Computed values

## CrCs₂I₆Li (P3̄m1), neutral Cs vacancy defect, 30-atom cell
DD-r²SCANH results
M_tot per cell: 10 Bohr magnetons
maximum spin magnetic moment on a single atom: 3.301 Bohr magnetons

## O₄Sn₂Ti (P4₂/mbc), Ga substituting for Sn, 1 in 8
DD-r²SCANH results
calculated widest band gap in the vicinity of the Fermi level: 1.671 eV
calculated gap between the highest occupied and lowest unoccupied levels: 1.671 eV
M_tot per cell: 1 Bohr magnetons
maximum spin magnetic moment on a single atom: 0.155 Bohr magnetons
experimental value: O4Sn2Ti (P42/mbc): optical gap 1.5 eV (roughly, the onset of the photovoltage, at an unstated temperature, by surface photovoltage spectroscopy, on a powder)

## Fe₂Ni₇Pd₃ (Cmmm)
HSE results
calculated electronic band gap: 0.00 eV

## CSi₆ (R3m)
GFN1-xTB (tight binding) results
D(E) averaged from about 0.4 eV below to about 0.4 eV above E_F: 0.097 states/eV per atom

## B2 cobalt monoaluminide, As substituting for Co, 1 in 16
r²SCAN results
substitutional energy: 3.27 eV

## Ir₄SrZn₈ (C2/m)
r²SCAN+SOC results
D(E) averaged from about 0.4 eV below to about 0.4 eV above E_F: 0.403 states/eV per atom

## Co₃Cu₄Ni (Pm)
HSE results
remark: doubtful: it includes the strain energy of another functional's geometry
formation energy referenced to the P2/m phases of Co₃Ni₅ and Co₃Cu₅: 5.355 meV atom⁻¹

## Ga₄LaNiRu₂ (R3̄m), (101̄0) slab, 3.6 Å film
r²SCAN results
D(E) averaged from about 0.2 eV below to about 0.2 eV above E_F: 0.448 states/eV per atom

## NaAg2Cl3 (I4/mmm)
GGA-PBEsol results
average volume per atom: 20.6 Å³/atom

## Ag₄Ga₃La₂Zn (P4̄m2), neutral La vacancy defect, 30-atom cell, from the pure elements
r²SCAN results
energy of formation: 3.90 eV

## SrHfO₃ (strontium hafnium oxide) (Cmcm), Rh substituting for Sr (4-fold site), 1 in 8
r²SCAN results
M_tot per cell: 3 Bohr magnetons
maximum spin magnetic moment on a single atom: 2.210 Bohr magnetons

## CuGdO₂ (R3̄m), (112̄0) slab, 7.2 Å film
GGA-PBEsol results
⟨d_NN⟩: 1.886 Å
vertical distance between the film's topmost and bottommost nuclei: 5.190 Å
minimum nearest-neighbour distance: 1.778 Å

## AuCMn₂ (R3̄m)
GGA-PBEsol results
D(E) averaged from about 0.4 eV below to about 0.4 eV above E_F: 0.716 states/eV per atom
spin polarization ratio near the Fermi energy: -3.18 %
VRH shear modulus G: 71.97 GPa
Hill-averaged Young's modulus: 191.0 GPa
elastic stiffness c11: 285.4 GPa
elastic stiffness c12: 127.6 GPa

## L10 RhV, Mn substituting for vanadium, 1 in 16
GGA-PBEsol results
D(E) averaged from about 0.4 eV below to about 0.4 eV above E_F: 1.024 states/eV per atom

## GeTe₄Ti (Cmc2₁), Sb substituting for Te (site 4 of 4), 1 in 24
r²SCAN+D3(BJ)-ATM results
substitutional energy: 0.70 eV

## PtY₂ (Pnma), Zn substituting for Pt, 1 in 8
MACE-MPA-0 (machine-learned potential) results
substitutional energy: 2.15 eV

## Ba2In2O5 (Ima2), Tl substituting for In (4-fold site), 25% Tl
WC results
calculated widest band gap in the vicinity of the Fermi level: 0.689 eV
calculated gap between the highest occupied and lowest unoccupied levels: 0.689 eV
experimental value: Ba2In2O5 (Ima2): optical gap 2.94 eV (at an unstated temperature, by diffuse reflectance spectroscopy, on a polycrystal)

## Pb4GeSe5 (I4), (100) surface, 9.5 Å film
HSEsol results
calculated E_g (direct): 1.582 eV
experimental value: bulk Pb4GeSe5 (alloy, Fm-3m): band gap 0.35 eV (300 K)

## B₃Nb₂V₂ (C2/m)
r²SCAN results
calculated electronic band gap: 0.00 eV

## Mo₂S₈TaTi (P6̄m2), Se substituting for S (site 1 of 4), 4.17% Se
MS1 results
D(E) averaged from about 0.4 eV below to about 0.4 eV above E_F: 0.286 states/eV per atom

## Mg6RhBi2 (P-62m), (10-10) surface, 21.1 Å film
LDA results
D(E) averaged from about 0.2 eV below to about 0.2 eV above E_F: 0.283 states/eV per atom

## HfLaO₆Sb (P312)
HSE results
average volume per atom: 14.3 Å³/atom

## Mo₃S₂Se₈W₂ (Cm), 2D slab, 2 layers
rVV10 results
calculated E_g (direct): 1.364 eV

## Ag₁₅Pt₁₉Zn₂ (Cm), middle pair
PET-MAD-S 1.6 (machine-learned potential) results
pair interaction energy E_int (negative values indicate attraction): -0.006 eV

## ZnP2 (Pna21)
r²SCAN+D3(BJ) results
average volume per atom: 19.3 Å³/atom
experimental value: ZnP2 (P43212): volume 19.82 Å³/atom (diffraction)

## AlCr (Pnma), neutral Cr vacancy defect (next to 10 Al and 4 Cr), 32-atom cell
mBEEF results
remark: doubtful: the moment doesn't fit the electron count, so bands are partly filled on this k-mesh
M_tot per cell: 2.537 Bohr magnetons
maximum spin magnetic moment on a single atom: 2.824 Bohr magnetons

## CuRh₃ (I4/mmm)
GGA-PBEsol results
average volume per atom: 13.1 Å³/atom

## AlAuTa₂ (I4/mmm), (1 0 0) slab, 7.8 Å film
r²SCAN results
⟨d_NN⟩: 2.708 Å
vertical distance between the film's topmost and bottommost nuclei: 5.753 Å
minimum nearest-neighbour distance: 2.656 Å

## Hf₂NTi (Immm), (0 1 0) slab, 8.1 Å film
GGA-PBEsol results
D(E) averaged from about 0.2 eV below to about 0.2 eV above E_F: 0.792 states/eV per atom

## Ni₃YZn₂ (Cmmm), Hf substituting for Y, 1 in 6
r²SCAN results
a-axis lattice constant: 4.999 Å
lattice parameter b: 8.441 Å
c: 4.025 Å
avg. dopant–NN distance (18 neighbors): 3.031 Å
volumetric strain based on volume per atom: -1.248 %

## AgInMg₂Te₄ (I4̄2m), Ge substituting for In, 1 in 4
LDA results
remark: doubtful: it includes the strain energy of another functional's geometry
substitutional energy: 1.26 eV

## SSe₂Te₂Zn₅ (I4̄m2), (1 0 0) slab, 6.1 Å film
HSE results
calculated electronic band gap: 2.35 eV